Simulation summary

formula & symmetry & system & method & remark & result & experiment \\
\hline
Sb2S3 & - & sheet, -2% uniaxial strain in its plane, at right angles to a shortest lattice vector & LDA & doubtful: the k-points may have missed a band edge, or a crossing of bands & hole effective mass m_h* harmonically averaged over directions 0.830 m₀ & - \\
wurtzite aluminium phosphide & - & - & WC & - & electron band mass 0.32 m₀ & - \\
hexagonal close-packed thallium metal & - & (0001) in-plane biaxial strain of +1% & PET-OMAD-S (machine-learned potential) & without LO-TO splitting & ω_max(Γ) 81 1/cm & - \\
antimony(III) selenide (Sb2Se3) & Pnma & (100) biaxial strain, ε_∥ = +2%, ε_⊥ = 0 & PBE+D3(BJ) & - & theoretical E_g^dir 0.843 eV & unstrained Sb2Se3 (orthorhombic, Pnma): smallest direct gap 1.17 eV (298 K) \\
4H-silicon carbide & - & P63mc starting geometry (form 1) & SevenNet-0+D3(BJ) (machine-learned potential) & - & volume 10.3 A^3/atom & SiC (24-layer polytype, R3m): volume 10.37 Å³/atom (diffraction) \\
Al1 Cu2 Ga1 O4 & P-3m1 & - & TPSS & doubtful & hole effective mass m_h* harmonically averaged over directions 3.391 m₀ & - \\
Zr5Nb & Pmm2 & - & GGA-PBE & - & electronic DOS in a window of about ±0.2 eV centered on the Fermi energy 1.134 states/eV per atom & - \\
ZrSnSe4 & Imma & +2% biaxial strain in the (100) plane, other dimensions held & GGA-PBE & - & mean distance to the closest neighbouring atom 2.733 Å; shortest Se–neighbor distance in the first coordination shell 2.706 Å; first-shell Se bond distance (max.) 2.849 Å & - \\
Cr3 Li1 O6 & P2 & - & r²SCAN & - & largest single-site spin moment (m_max) 2.690 μB & - \\
ordered In0.5Ga1.5O3 & Cm & - & GGA-PBEsol & - & volume 11.7 A^3/atom & - \\
Cd2 Pb8 S5 Te5 & Cm & +2% uniaxial deformation along [100] & HSE06@PBE & - & theoretical band gap 1.30 eV & - \\
As1 B2 Sb1 & R3m & -2% uniaxial deformation along [0001] & GGA-PBE & - & volume 16.1 A^3/atom & - \\
C1 Ge5 Pb3 Si3 & P3m1 & same cell size and shape as Sn3Si3CGe5 & GGA-PBEsol & - & electronic DOS in a window of about ±0.4 eV centered on the Fermi energy 0.178 states/eV per atom & - \\
TiPtSe2Te2 & P3m1 & -0.75% biaxial strain in the (0001) plane & LDA & doubtful: the average over energy may be far from the value at the Fermi level itself, and can even change the other way & electronic DOS in a window of about ±0.4 eV centered on the Fermi energy 0.414 states/eV per atom & - \\
Cd1 Mg1 Se4 Zn2 & P3m1 & - & GGA-PBE & - & hole effective mass m_h* harmonically averaged over directions 0.322 m₀ & - \\
S1 Se2 Sn4 Te1 & Cm & - & PET-OMat-S (machine-learned potential) & without LO-TO splitting & ω_max(Γ) 168 1/cm & - \\
InCu7O4 & C2/m & +0.5% uniaxial strain along [001] & HSE06+D4 & - & theoretical band gap 1.33 eV & - \\
Fe3Co5 & Pmm2 & +1.5% uniaxial strain along [001] & GGA-PBE & - & net magnetization 2.10 μ_B/atom & - \\
Ge2 Hf3 & P4/mbm & +1.2% uniaxial deformation along [110] & r²SCAN & - & lattice constant a 7.150 Å; cell length c 3.685 Å; D_calc 12.00 g/cm3; mean distance to the closest neighbouring atom 2.709 Å; shortest Hf–neighbor distance in the first coordination shell 2.722 Å; first-shell Hf bond distance (max.) 2.849 Å & unstrained Ge2 Hf3 (U3Si2 type, P4/mbm): a = 7.06, c = 3.72 Å \\
RbFeCl3 & P63/mmc & +2% biaxial strain in the (0001) plane & LDA & - & electronic DOS in a window of about ±0.2 eV centered on the Fermi energy 1.147 states/eV per atom; near-E_F spin polarization -100 %; largest single-site spin moment (m_max) 3.418 μB & unstrained RbFeCl3 (P63/mmc): ordered moment 2 μB (for Fe, 1.6 K, neutron powder diffraction) \\
In2 Pt3 & P6_3/mmc & - & rev-vdW-DF2 & doubtful & electronic DOS in a window of about ±0.4 eV centered on the Fermi energy 0.207 states/eV per atom & - \\
Al4 Co1 Ni3 & P4/mmm & (001) in-plane biaxial strain of +0.75% & EAM (force field) & - & volume 13.3 A^3/atom & - \\
ordered Hg0.5Zn0.5S & P3m1 & (0001) in-plane biaxial strain of -2% & LDA & - & elastic strain energy 6.323 meV per atom; average in-plane stress (tensile positive) -2.296 GPa & - \\
Li1 O6 Rb1 Ta2 & R32 & - & PBE0@PBE & - & theoretical band gap 4.82 eV & - \\